First-principles data

Dy₃Rh₄Ge₁₃ [#223] | DFT (r2SCAN) | volume: 17.9 Å³/atom
zirconium silicon selenide [#129] | DFT (r2SCAN) | volume: 18.7 Å³/atom; vs experiment: volume 18.30 Å³/atom (diffraction)
NiAs [Cmcm] | DFT (r2SCAN) | volume: 15.5 Å³/atom; vs experiment: NiAs (P63/mmc): volume 14.07 Å³/atom (diffraction)
ThSi2N2 [P-3m1] | r²SCAN+D4 | volume: 16.6 Å³/atom
K₂CaSnO₄ [#57] | r²SCAN+rVV10 | volume: 14.6 Å³/atom
vanadium tetrafluoride [#15] | r²SCAN+U+rVV10 | volume: 13.1 Å³/atom; vs experiment: VF4 (P21/c): volume 12.83 Å³/atom (diffraction)
In3N [Imm2] | DFT (r2SCAN) | volume: 21.5 Å³/atom
Nb₂In₂C [#164] | DFT (r2SCAN) | volume: 17.5 Å³/atom
SrCa2O3 [Fddd] | DFT (r2SCAN) | volume: 14.9 Å³/atom
KGaTe₂ [#140] | r²SCAN+rVV10 | volume: 31.5 Å³/atom
Hf3Zr2Hg2C2N2 [R-3m] | DFT (r2SCAN) | volume: 14.9 Å³/atom
Ba5La3Sb6 [P21] | r²SCAN+rVV10 | volume: 37.1 Å³/atom
Lu₅Si₃C [#193] | DFT (r2SCAN) | volume: 20.0 Å³/atom
Ba₃N [#182] | DFT (r2SCAN) | volume: 37.9 Å³/atom
HgBeTe₂ [#122] | r²SCAN+rVV10 | volume: 27.9 Å³/atom
CsTa₂₆Nb₄S₄ [#139] | DFT (r2SCAN) | volume: 19.2 Å³/atom
Na₂Tl₅Ag₃Mg₂Hg₂S₁₄ [#21] | DFT (r2SCAN) | volume: 25.8 Å³/atom
Ti₈Hg₆N₅ [#164] | DFT (r2SCAN) | volume: 14.7 Å³/atom
Mg2ZnBeTe4 [Pc] | r²SCAN+rVV10 | volume: 29.1 Å³/atom
PbLa₃W₆O₂₄ [#1] | hybrid DFT (HSE06) | volume: 15.1 Å³/atom
NaSnN [#186] | r²SCAN+rVV10 | volume: 17.4 Å³/atom; vs experiment: volume 17.44 Å³/atom (220 K, diffraction)
BaMgO₂ [#152] | DFT (r2SCAN) | volume: 17.0 Å³/atom
W₃P [#129] | DFT (r2SCAN) | volume: 15.0 Å³/atom
zirconium disulfide [#194] | r²SCAN+rVV10 | volume: 22.4 Å³/atom
Pb₂₁V₇O₂₇(PO₄)₇Te [#146] | r²SCAN+rVV10 | volume: 14.7 Å³/atom
Ti₂WSi₆ [#180] | DFT (r2SCAN) | volume: 13.7 Å³/atom
barium cyanamide [#205] | r²SCAN+rVV10 | volume: 18.5 Å³/atom
CsCu₂VTe₄ [#28] | DFT (r2SCAN) | volume: 35.7 Å³/atom
U₄Zr₅C₉ [#12] | DFT (r2SCAN) | volume: 14.2 Å³/atom
Nb3C2Se2 [P63mc] | r²SCAN+rVV10 | volume: 15.4 Å³/atom
Ba₄LaAsS₄ [#87] | HSE06+D3 | volume: 30.7 Å³/atom
AlB2-type titanium diboride | DFT-PBEsol | volume: 8.4 Å³/atom; vs experiment: volume 8.55 Å³/atom (diffraction)